{"formula": "hexagonal ordered W0.5Mo0.5Se2", "sg": "P-6m2", "case": "-1% biaxial strain in the (0001) plane", "xc": "HSE06@PBE", "theoretical smallest valence-to-conduction band gap at the same k-point [eV]": 2.047, "experiment": "unstrained W0.5Mo0.5Se2 (alloy, P63/mmc): smallest direct gap 1.6 eV (80 K, reflectance)"}
{"formula": "NbMo3N4", "sg": "C2/m", "case": "+1% biaxial strain in the (010) plane, other dimensions held", "xc": "r2SCAN", "theoretical energy gap [eV]": 0.00}
{"formula": "tetragonal O6Pb2TiZr", "sg": "P4/mmm", "xc": "HSE06", "theoretical energy gap [eV]": 3.56}
{"formula": "monoclinic PtSe4Sn", "sg": "C2/m", "case": "+2.4% biaxial strain in the (100) plane", "xc": "LDA", "density of states within about 0.2 eV of the Fermi energy [states/eV per atom]": 0.219}